DFT (r2SCAN) gives tin incorporated on the silicon sublattice in Ag2 Be1 S4 Si1 in I$\bar{4}$ (1 in every 5 substituted) a lattice parameter along the a axis of 5.647 Å, a unit-cell edge length c of 9.791 Å, an average nearest-neighbor distance at the 4-coordinate dopant site of 2.405 Å and a relative change in volume per atom of 2.126 %.
DFT (r2SCAN) predicts that β-NaN$_{3}$ has a lattice parameter along the a axis of 3.611 Å and a unit-cell edge length c of 15.25 Å. In experiments on it, a = 3.64, c = 15.2 Å (F5_1 type).
DFT (r2SCAN) gives bromine incorporated on the sulfur sublattice (site 1 of 2) in Hg1 S2 Sn1 in P3m1 (1 in every 18 substituted) a lattice parameter along the a axis of 3.675 Å, a unit-cell edge length c of 9.804 Å, an average nearest-neighbor distance at the 3-coordinate dopant site of 2.893 Å and a relative change in volume per atom of 2.109 %.
hybrid DFT (HSE06) predicts that iridium incorporated on the vanadium sublattice in Ni3 O8 V2 in Cmce (1 in every 4 substituted) has a lattice parameter along the a axis of 5.952 Å, a cell length b of 11.43 Å, a unit-cell edge length c of 8.245 Å, an average nearest-neighbor distance at the 4-coordinate dopant site of 1.854 Å and a relative change in volume per atom of 0.880 %.
DFT (r2SCAN) predicts that sodium at a substitutional site in Ta in Im$\bar{3}$m (1 in every 32 substituted) has a lattice parameter along the a axis of 3.313 Å, an average nearest-neighbor distance at the 8-coordinate dopant site of 2.899 Å and a relative change in volume per atom of 0.313 %.
DFT (r2SCAN) gives Nb2CrPt9 in P4/mmm a lattice parameter along the a axis of 3.962 Å and a unit-cell edge length c of 11.84 Å.
DFT (r2SCAN) predicts that Cu2 Pt9 Ti1 in P4/mmm has a lattice parameter along the a axis of 3.889 Å and a unit-cell edge length c of 11.61 Å.
DFT (r2SCAN) gives zinc incorporated on the gold sublattice in Au2 Nb3 in I4/mmm (1 in every 10 substituted) a lattice parameter along the a axis of 3.395 Å, a unit-cell edge length c of 15.25 Å, an average nearest-neighbor distance at the 14-coordinate dopant site of 3.009 Å and a relative change in volume per atom of -0.683 %.
DFT (r2SCAN) predicts that Ta1 Zn3 in P$\bar{6}$m2 has a lattice parameter along the a axis of 2.845 Å, a unit-cell edge length c of 8.838 Å, a ρ$_{calc}$ of 10.11 g/cm^3, a mean nearest-neighbor separation of 2.711 Å and an average distance between Ta and its 12 nearest neighbours of 2.843 Å.
DFT (r2SCAN) gives NiAgAl2 in P4/mmm a lattice parameter along the a axis of 2.886 Å and a unit-cell edge length c of 6.683 Å.
DFT (r2SCAN) predicts that zirconium incorporated on the titanium sublattice in Ge1 Ir1 Ti1 in P$\bar{6}$2c (1 in every 12 substituted) has a lattice parameter along the a axis of 6.879 Å, a unit-cell edge length c of 6.865 Å, an average nearest-neighbor distance at the 15-coordinate dopant site of 3.027 Å and a relative change in volume per atom of 0.990 %.
r²SCAN+D3(BJ) gives S5 Se1 Sn4 Te2 in Pm a lattice parameter along the a axis of 6.540 Å, a cell length b of 3.778 Å and a unit-cell edge length c of 12.46 Å.
DFT (r2SCAN) gives Mn1 Na1 O4 in P2$_{1}$/c a lattice parameter along the a axis of 5.681 Å, a cell length b of 8.347 Å and a unit-cell edge length c of 8.904 Å. Measurements on it find a = 5.73 Å (single crystal, single-crystal X-ray diffraction, on the paper's own axes).
DFT (r2SCAN) gives tungsten incorporated on the zirconium sublattice in S1 Zr1 in I4$_{1}$md (1 in every 18 substituted) a lattice parameter along the a axis of 3.435 Å, a unit-cell edge length c of 11.96 Å, an average nearest-neighbor distance at the 6-coordinate dopant site of 2.576 Å and a relative change in volume per atom of -1.355 %.
DFT (r2SCAN) predicts that Hg7ZnAsTe7 in Cm (far pair) has a lattice parameter along the a axis of 15.81 Å, a cell length b of 9.057 Å, a unit-cell edge length c of 15.82 Å and a minimum distance between the two arsenic atoms of 7.604 Å.
DFT (r2SCAN) gives Ca8As5P in I-4 a lattice parameter along the a axis of 8.876 Å and a unit-cell edge length c of 8.909 Å.
DFT (r2SCAN) predicts that As5 Ga1 In4 in Cm has a lattice parameter along the a axis of 14.11 Å, a cell length b of 4.257 Å and a unit-cell edge length c of 10.43 Å.
DFT (r2SCAN) gives technetium incorporated on the manganese sublattice in Mn1 Na1 O4 Rb2 in P2$_{1}$/m (1 in every 4 substituted) a lattice parameter along the a axis of 5.940 Å, a cell length b of 5.991 Å, a unit-cell edge length c of 7.923 Å, an average nearest-neighbor distance at the 4-coordinate dopant site of 1.828 Å and a relative change in volume per atom of 1.889 %.
DFT (r2SCAN) gives potassium incorporated on the strontium sublattice in scheelite-type SrMoO$_{4}$ in I4$_{1}$/a (1 in every 8 substituted) a lattice parameter along the a axis of 5.431 Å, a unit-cell edge length c of 12.02 Å, an average nearest-neighbor distance at the 8-coordinate dopant site of 2.702 Å and a relative change in volume per atom of 1.036 %.
DFT (r2SCAN) predicts that selenium incorporated on the silicon sublattice (site 3 of 5) in 15R-SiC in R3m (1 in every 35 substituted) has a lattice parameter along the a axis of 3.096 Å, a unit-cell edge length c of 37.81 Å, an average nearest-neighbor distance at the 4-coordinate dopant site of 2.109 Å and a relative change in volume per atom of 1.276 %.
DFT (r2SCAN) gives Cs1 Te2 Y1 in Cmcm a lattice parameter along the a axis of 4.544 Å, a cell length b of 7.860 Å, a unit-cell edge length c of 17.82 Å, a ρ$_{calc}$ of 4.979 g/cm^3, a mean nearest-neighbor separation of 3.292 Å and an average distance between Y and its 6 nearest neighbours of 3.120 Å.
DFT (PBEsol) predicts that TaRu3Co2Al4 in Amm2 has a lattice parameter along the a axis of 3.033 Å, a cell length b of 4.179 Å and a unit-cell edge length c of 20.60 Å.
DFT (PBEsol) predicts that oxygen incorporated on the fluorine sublattice (next to 1 Co and 2 Mg) in Co1 F4 Mg1 in Cmmm (12.5% O doping, +1% biaxial strain in the (001) plane ({001} in the parent tetragonal cell)) has a lattice parameter along the a axis of 6.627 Å, a cell length b of 6.656 Å, a unit-cell edge length c of 3.075 Å, an average nearest-neighbor distance at the 3-coordinate dopant site of 1.934 Å and a relative change in volume per atom of -0.676 %.
DFT (r2SCAN) predicts that Ag1 S1 Sr1 Te2 Y1 in Cmcm has a lattice parameter along the a axis of 4.361 Å, a cell length b of 14.53 Å and a unit-cell edge length c of 10.63 Å.
DFT (r2SCAN) predicts that nickel incorporated on the rhodium sublattice (site 2 of 3) in As3 Ga1 La2 Rh4 in C222 (1 in every 12 substituted) has a lattice parameter along the a axis of 6.106 Å, a cell length b of 5.996 Å, a unit-cell edge length c of 10.07 Å, an average nearest-neighbor distance at the 4-coordinate dopant site of 2.416 Å and a relative change in volume per atom of -0.295 %.
DFT (r2SCAN) gives boron incorporated on the carbon sublattice (next to 5 Al) in Al4 C5 Zr2 in R$\bar{3}$m (1 in every 15 substituted) a lattice parameter along the a axis of 3.350 Å, a unit-cell edge length c of 41.38 Å, an average nearest-neighbor distance at the 5-coordinate dopant site of 2.082 Å and a relative change in volume per atom of 1.378 %.
DFT (r2SCAN) gives antimony incorporated on the phosphorus sublattice (site 4 of 4) in Al5 As2 Ga1 P4 in Cm (1 in every 12 substituted) a lattice parameter along the a axis of 14.61 Å, a cell length b of 3.935 Å, a unit-cell edge length c of 9.396 Å, an average nearest-neighbor distance at the 4-coordinate dopant site of 2.586 Å and a relative change in volume per atom of 2.085 %.
DFT (r2SCAN) gives Ta8Mo in I4/mmm a lattice parameter along the a axis of 9.871 Å and a unit-cell edge length c of 3.277 Å.
DFT (r2SCAN) gives sulfur incorporated on the phosphorus sublattice in Cd1 Ge2 Mg1 P4 in I$\bar{4}$ (1 in every 16 substituted) a lattice parameter along the a axis of 5.748 Å, a unit-cell edge length c of 10.83 Å, an average nearest-neighbor distance at the 4-coordinate dopant site of 2.519 Å and a relative change in volume per atom of 0.510 %.
DFT (PBEsol) predicts that W substituting for Nb in NbGe2 in P3212 (1 in 9) has a lattice parameter along the a axis of 4.927 Å, a unit-cell edge length c of 6.743 Å, an average nearest-neighbor distance at the 10-coordinate dopant site of 2.760 Å and a relative change in volume per atom of -0.725 %.
DFT (r2SCAN) gives Ba2MoCrO6 in Fm-3m (remark: doubtful) a lattice parameter along the a axis of 7.991 Å.
DFT (PBEsol) gives a (001) film of O1 Ti3 Zn2 (film thickness ~8 Å, plane indexed on the ordered lattice) a lattice parameter along the a axis of 9.544 Å, a cell length b of 9.544 Å, a mean nearest-neighbor separation of 2.163 Å and a thickness between the outermost atoms of 7.601 Å.